CuInSbS4 (Imma); DFT-r2SCAN; unit-cell parameter a: 7.406 angstrom; b lattice parameter: 7.503 angstrom; length of lattice vector c: 10.73 angstrom; density ρ: 4.774 g/cm³; average nearest-neighbor distance ⟨d_NN⟩: 2.399 angstrom
In6TeSe2S3 (No. 156), -2% [11-20] uniaxial strain; HSE06+D3; unit-cell parameter a: 3.997 angstrom; length of lattice vector c: 25.66 angstrom; density ρ: 5.076 g/cm³; average nearest-neighbor distance ⟨d_NN⟩: 2.603 angstrom; min. In–1NN distance: 2.535 angstrom; maximum first-shell In–neighbour separation r_max: 2.797 angstrom
D022 VAl3, +1% isotropic strain within the (110) plane; DFT-r2SCAN; unit-cell parameter a: 3.756 angstrom; length of lattice vector c: 8.318 angstrom; density ρ: 3.732 g/cm³; average nearest-neighbor distance ⟨d_NN⟩: 2.640 angstrom; min. Al–1NN distance: 2.640 angstrom; maximum first-shell Al–neighbour separation r_max: 2.802 angstrom [measured: unstrained VAl3 (D022, I4/mmm): a = 3.78, c = 8.321 Å]
Cr3C2 (No. 63); DFT-PBEsol; unit-cell parameter a: 2.787 angstrom; b lattice parameter: 9.113 angstrom; length of lattice vector c: 6.833 angstrom; density ρ: 6.891 g/cm³; average nearest-neighbor distance ⟨d_NN⟩: 1.947 angstrom [measured: Cr3C2 (Pnma): density 6.68 g/cm³ (288 to 298 K)]
Rb2PdSSe (No. 44); DFT-HSE06; unit-cell parameter a: 3.721 angstrom; b lattice parameter: 10.07 angstrom; length of lattice vector c: 7.535 angstrom; density ρ: 4.568 g/cm³; average nearest-neighbor distance ⟨d_NN⟩: 2.815 angstrom
AgTe2O5 (No. 15), +1.6% isotropic strain within the (001) plane; r2SCAN+D3(BJ); unit-cell parameter a: 12.75 angstrom; b lattice parameter: 5.417 angstrom; length of lattice vector c: 7.717 angstrom; density ρ: 6.066 g/cm³; average nearest-neighbor distance ⟨d_NN⟩: 1.919 angstrom; maximum first-shell O–neighbour separation r_max: 2.181 angstrom
Sc3CuO (No. 63); DFT-r2SCAN; unit-cell parameter a: 3.299 angstrom; b lattice parameter: 11.31 angstrom; length of lattice vector c: 8.666 angstrom; density ρ: 4.404 g/cm³; average nearest-neighbor distance ⟨d_NN⟩: 2.351 angstrom; min. Cu–1NN distance: 2.707 angstrom
Sc2Cr2CSi2 (No. 12), P = 8 GPa; DFT-r2SCAN; unit-cell parameter a: 10.16 angstrom; b lattice parameter: 3.431 angstrom; length of lattice vector c: 6.591 angstrom; density ρ: 4.584 g/cm³; average nearest-neighbor distance ⟨d_NN⟩: 2.131 angstrom; min. Cr–1NN distance: 1.857 angstrom
TiCoCu (I4mm), at 2.5 GPa; DFT-r2SCAN; unit-cell parameter a: 3.053 angstrom; length of lattice vector c: 8.086 angstrom; density ρ: 7.508 g/cm³; average nearest-neighbor distance ⟨d_NN⟩: 2.515 angstrom; min. Cu–1NN distance: 2.543 angstrom; maximum first-shell Cu–neighbour separation r_max: 2.699 angstrom
AgCuSnTe3 (No. 11), -1.6% [100] uniaxial strain; DFT-r2SCAN; unit-cell parameter a: 8.227 angstrom; b lattice parameter: 4.354 angstrom; length of lattice vector c: 8.828 angstrom; density ρ: 7.072 g/cm³; average nearest-neighbor distance ⟨d_NN⟩: 2.807 angstrom; min. Sn–1NN distance: 2.978 angstrom
Rb2CuPo2 (No. 72), +0.5% isotropic strain within the (001) plane; DFT-r2SCAN; unit-cell parameter a: 7.654 angstrom; b lattice parameter: 14.98 angstrom; length of lattice vector c: 7.091 angstrom; density ρ: 5.331 g/cm³; average nearest-neighbor distance ⟨d_NN⟩: 3.091 angstrom; min. Po–1NN distance: 2.714 angstrom
BaPtAs2 (No. 63); DFT-PBEsol; unit-cell parameter a: 4.642 angstrom; b lattice parameter: 17.04 angstrom; length of lattice vector c: 4.610 angstrom; density ρ: 8.785 g/cm³; average nearest-neighbor distance ⟨d_NN⟩: 2.740 angstrom [measured: a = 4.66, b = 17.119, c = 4.608 Å (X-ray diffraction, on the paper's own axes)]
Pt5NiP (No. 123); DFT-PBEsol; unit-cell parameter a: 3.849 angstrom; length of lattice vector c: 6.855 angstrom; density ρ: 17.41 g/cm³; average nearest-neighbor distance ⟨d_NN⟩: 2.502 angstrom
Ga4Al2As3Sb3 (No. 156), +1.5% isotropic strain within the (0001) plane; DFT-r2SCAN; unit-cell parameter a: 4.247 angstrom; length of lattice vector c: 20.40 angstrom; density ρ: 4.811 g/cm³; average nearest-neighbor distance ⟨d_NN⟩: 2.533 angstrom; min. Ga–1NN distance: 2.452 angstrom; maximum first-shell Ga–neighbour separation r_max: 2.656 angstrom
Sn3GeSi8 (No. 8); DFT-r2SCAN; unit-cell parameter a: 11.19 angstrom; b lattice parameter: 4.017 angstrom; length of lattice vector c: 13.52 angstrom; density ρ: 3.572 g/cm³; average nearest-neighbor distance ⟨d_NN⟩: 2.422 angstrom; cell angle beta (conventional cell): 90.09 degrees
Pb7STe6 (No. 166); DFT-r2SCAN; unit-cell parameter a: 4.565 angstrom; length of lattice vector c: 78.19 angstrom; density ρ: 7.938 g/cm³; average nearest-neighbor distance ⟨d_NN⟩: 3.212 angstrom; min. Pb–1NN distance: 3.056 angstrom; maximum first-shell Pb–neighbour separation r_max: 3.263 angstrom
Rh8Co (I4/mmm), at 8 GPa; DFT-PBEsol; unit-cell parameter a: 7.897 angstrom; length of lattice vector c: 3.720 angstrom; density ρ: 12.63 g/cm³; average nearest-neighbor distance ⟨d_NN⟩: 2.608 angstrom; min. Co–1NN distance: 2.614 angstrom; maximum first-shell Co–neighbour separation r_max: 2.616 angstrom
LaNiSnSi (No. 63); DFT-r2SCAN; unit-cell parameter a: 4.305 angstrom; b lattice parameter: 17.77 angstrom; length of lattice vector c: 4.347 angstrom; density ρ: 6.881 g/cm³; average nearest-neighbor distance ⟨d_NN⟩: 2.612 angstrom; min. Si–1NN distance: 2.373 angstrom
Ca6W2N6O (R-3), at 9 GPa; DFT-r2SCAN; unit-cell parameter a: 7.211 angstrom; length of lattice vector c: 14.91 angstrom; density ρ: 5.253 g/cm³; average nearest-neighbor distance ⟨d_NN⟩: 2.079 angstrom; min. W–1NN distance: 1.840 angstrom; maximum first-shell W–neighbour separation r_max: 1.840 angstrom
V3CP (No. 63); DFT-r2SCAN; unit-cell parameter a: 3.111 angstrom; b lattice parameter: 9.626 angstrom; length of lattice vector c: 7.485 angstrom; density ρ: 5.801 g/cm³; average nearest-neighbor distance ⟨d_NN⟩: 2.085 angstrom
Ba3WO6 (No. 225), P = 15 GPa; DFT-HSE06; unit-cell parameter a: 8.522 angstrom; density ρ: 7.425 g/cm³; average nearest-neighbor distance ⟨d_NN⟩: 2.160 angstrom; min. W–1NN distance: 1.882 angstrom; maximum first-shell W–neighbour separation r_max: 1.882 angstrom; relative volume change: -10.32 %
CuV3O8 (No. 12), -1% isotropic strain within the (010) plane; DFT-r2SCAN; unit-cell parameter a: 8.152 angstrom; b lattice parameter: 5.589 angstrom; length of lattice vector c: 6.296 angstrom; density ρ: 3.996 g/cm³; average nearest-neighbor distance ⟨d_NN⟩: 1.732 angstrom; min. Cu–1NN distance: 1.879 angstrom
Ti4N3 (No. 65); DFT-r2SCAN; unit-cell parameter a: 5.967 angstrom; b lattice parameter: 8.423 angstrom; length of lattice vector c: 3.000 angstrom; density ρ: 5.142 g/cm³; average nearest-neighbor distance ⟨d_NN⟩: 2.079 angstrom
Ba3SrZr2S4Te4 (No. 38); DFT-PBEsol; unit-cell parameter a: 7.023 angstrom; b lattice parameter: 7.023 angstrom; length of lattice vector c: 17.08 angstrom; density ρ: 5.207 g/cm³; average nearest-neighbor distance ⟨d_NN⟩: 2.844 angstrom
Sr4TiCoO8 (No. 65), P = 4 GPa; DFT-r2SCAN (remark: doubtful: the cell may not be fully relaxed); unit-cell parameter a: 5.359 angstrom; b lattice parameter: 12.41 angstrom; length of lattice vector c: 5.354 angstrom; min. Co–1NN distance: 1.860 angstrom; maximum first-shell Co–neighbour separation r_max: 1.914 angstrom
C6H14P4O4Te2 (No. 2), -2.4% isotropic strain within the (001) plane; rVV10; unit-cell parameter a: 5.790 angstrom; b lattice parameter: 7.422 angstrom; length of lattice vector c: 10.23 angstrom; density ρ: 2.202 g/cm³; average nearest-neighbor distance ⟨d_NN⟩: 1.369 angstrom; min. Te–1NN distance: 2.049 angstrom
Ti2Ag3 (No. 139); DFT-r2SCAN; unit-cell parameter a: 3.401 angstrom; length of lattice vector c: 14.87 angstrom; density ρ: 8.096 g/cm³; average nearest-neighbor distance ⟨d_NN⟩: 2.826 angstrom; shortest Ag nearest-neighbor distance: 2.825 angstrom
Fe3Co2PtNi2 (No. 69); DFT-PBEsol; unit-cell parameter a: 7.017 angstrom; b lattice parameter: 7.161 angstrom; length of lattice vector c: 7.282 angstrom; density ρ: 10.85 g/cm³; average nearest-neighbor distance ⟨d_NN⟩: 2.507 angstrom
FeSnPb2O6 (No. 146); r2SCAN+rVV10; unit-cell parameter a: 5.277 angstrom; length of lattice vector c: 19.03 angstrom; density ρ: 7.434 g/cm³; average nearest-neighbor distance ⟨d_NN⟩: 2.014 angstrom
Nb8In (No. 139); DFT-r2SCAN; unit-cell parameter a: 9.913 angstrom; length of lattice vector c: 3.381 angstrom; density ρ: 8.578 g/cm³; average nearest-neighbor distance ⟨d_NN⟩: 2.838 angstrom
Sn3SSeTe (No. 5); DFT-r2SCAN; unit-cell parameter a: 7.446 angstrom; b lattice parameter: 13.23 angstrom; length of lattice vector c: 4.244 angstrom; density ρ: 5.747 g/cm³; average nearest-neighbor distance ⟨d_NN⟩: 2.866 angstrom
Ag8Ni (No. 139), -1.5% isotropic strain within the (001) plane; DFT-r2SCAN; unit-cell parameter a: 8.483 angstrom; length of lattice vector c: 4.103 angstrom; density ρ: 10.37 g/cm³; average nearest-neighbor distance ⟨d_NN⟩: 2.769 angstrom; min. Ag–1NN distance: 2.756 angstrom; maximum first-shell Ag–neighbour separation r_max: 2.936 angstrom